Calculated properties

r2SCAN meta-GGA run on Ni6Cu5Al (Immm, #71), Cu-site Cd (site 3 of 3), 1 out of 15 finished: lattice constant a = 3.633 Å, lattice constant b = 6.820 Å, lattice constant c = 10.86 Å, mean distance from the doped site to its 12 nearest neighbours = 2.588 Å, change in volume per atom = 2.023 %
DFT (PBEsol) run on Fe5Al8 (I-43m, #217), Al-site Mn (12-fold site), 1 out of 16 finished: lattice constant a = 8.708 Å, mean distance from the doped site to its 12 nearest neighbours = 2.483 Å, change in volume per atom = -0.567 %
r2SCAN meta-GGA run on LaHfGe3 (P6_3/mmc, #194) finished: lattice constant a = 6.410 Å, lattice constant c = 6.150 Å, density = 8.123 g/cm³, mean distance to the nearest neighbour = 2.707 Å, shortest distance between two atoms = 2.529 Å
r2SCAN meta-GGA run on TiFe4Au (F-43m, #216), Ti-site Mn, 1 out of 4 (remark: doubtful) finished: lattice constant a = 6.858 Å, mean distance from the doped site to its 16 nearest neighbours = 2.869 Å, change in volume per atom = 0.186 %
r2SCAN+rVV10 run on gamma-InSe (R3m) finished: lattice constant a = 4.019 Å, lattice constant c = 25.25 Å; vs measured: a = 4 Å (rhombohedral, X-ray diffraction)
r2SCAN meta-GGA run on MoNi5 (F-43m, #216), Mo-site vanadium, 25% V substitution finished: lattice constant a = 6.459 Å, mean distance from the doped site to its 16 nearest neighbours = 2.704 Å, change in volume per atom = -0.526 %
r2SCAN meta-GGA run on HgZn2Se3 (Cc, #9), Se-site As (site 2 of 3), 1 out of 18 finished: lattice constant a = 7.110 Å, lattice constant b = 12.40 Å, lattice constant c = 7.109 Å, mean distance from the doped site to its 4 nearest neighbours = 2.434 Å, change in volume per atom = -0.231 %
r2SCAN meta-GGA run on NaCu3V4O12 (Im-3, #204) finished: lattice constant a = 7.208 Å; vs measured: a = 7.253 Å (polycrystal)
r2SCAN meta-GGA run on Mg9Si5 (P63/m), Li substituting for Si (site 2 of 3), 1 in 10 finished: lattice constant a = 7.172 Å, lattice constant c = 12.25 Å, mean distance from the doped site to its 7 nearest neighbours = 2.843 Å, change in volume per atom = 0.544 %
r2SCAN meta-GGA run on Co2PdAl3 (P4/mmm, #123) finished: lattice constant a = 2.806 Å, lattice constant c = 9.346 Å
DFT (PBEsol) run on Ce2SeF4 (R-3m, #166) finished: lattice constant a = 4.092 Å, lattice constant c = 22.73 Å; vs measured: a = 4.144, c = 23.09 Å (X-ray diffraction)
r2SCAN meta-GGA run on Na2Li2RuO4 (C2/m, #12), Li-site Hg, 1 out of 6 (remark: not the ground state) finished: lattice constant a = 10.85 Å, lattice constant b = 3.121 Å, lattice constant c = 7.575 Å, change in volume per atom = 6.119 %
r2SCAN meta-GGA run on theta-aluminum(III) oxide, O-site H (site 2 of 3), 1 out of 36 finished: lattice constant a = 11.75 Å, lattice constant b = 2.909 Å, lattice constant c = 5.678 Å, mean distance from the doped site to its 4 nearest neighbours = 1.996 Å, change in volume per atom = 0.535 %
r2SCAN meta-GGA run on CaZrO3 (calcium zirconium trioxide) (R-3, #148) finished: lattice constant a = 5.580 Å, lattice constant c = 15.20 Å
r2SCAN meta-GGA run on LaCu2Ga3 (P6/mmm, #191), Ga-site Sn, 1 out of 18 finished: lattice constant a = 5.436 Å, lattice constant c = 4.094 Å, mean distance from the doped site to its 8 nearest neighbours = 2.781 Å, change in volume per atom = 1.580 %
r2SCAN meta-GGA run on wolframite-type scandium orthotantalate, Sc-site Re, 1 out of 4 finished: lattice constant a = 4.796 Å, lattice constant b = 5.716 Å, lattice constant c = 5.127 Å, mean distance from the doped site to its 6 nearest neighbours = 2.073 Å, change in volume per atom = -0.122 %
DFT (PBEsol) run on HoCd2 (P6/mmm, #191) finished: lattice constant a = 4.907 Å, density = 9.139 g/cm³, mean distance to the nearest neighbour = 2.990 Å, shortest distance between two atoms = 2.833 Å
r2SCAN meta-GGA run on BaZn2Sb2 (P-3m1) finished: lattice constant a = 4.583 Å, lattice constant c = 8.013 Å, density = 5.829 g/cm³, mean distance to the nearest neighbour = 2.881 Å, mean distance from Zn to its 4 nearest neighbours = 2.746 Å
r2SCAN meta-GGA run on ordered ZnS0.5Te0.5 (R3m, #160) finished: lattice constant a = 4.074 Å, lattice constant c = 19.97 Å, density = 5.039 g/cm³, mean distance to the nearest neighbour = 2.414 Å, shortest distance between two atoms = 2.321 Å
r2SCAN meta-GGA run on Ga5AlN5As (Cm, #8), N-site P (site 3 of 5), 1 out of 15 finished: lattice constant a = 12.38 Å, lattice constant b = 3.344 Å, lattice constant c = 7.992 Å, mean distance from the doped site to its 4 nearest neighbours = 2.243 Å, change in volume per atom = 3.555 %
r2SCAN meta-GGA run on LuCuIn (P31m) finished: lattice constant a = 7.395 Å, lattice constant c = 3.764 Å
r2SCAN meta-GGA run on Sc3FeSi3 (C2/m, #12), Sc-site Ta (10-fold site), 1 out of 18 finished: lattice constant a = 9.823 Å, lattice constant b = 3.951 Å, lattice constant c = 12.72 Å, mean distance from the doped site to its 10 nearest neighbours = 2.787 Å, change in volume per atom = -0.973 %
rVV10 run on V2O5 (divanadium pentoxide) (P-1, #2), vanadium-site Re (5-fold site), 1 out of 8 finished: lattice constant a = 4.173 Å, lattice constant b = 6.704 Å, lattice constant c = 6.823 Å, mean distance from the doped site to its 5 nearest neighbours = 1.883 Å, change in volume per atom = 0.112 %
r2SCAN meta-GGA run on 24R-carborundum (R3m, #160), Si-site Ga (site 3 of 8), 12.5% Ga substitution finished: lattice constant a = 3.088 Å, lattice constant c = 61.47 Å, mean distance from the doped site to its 4 nearest neighbours = 2.003 Å, change in volume per atom = 2.343 %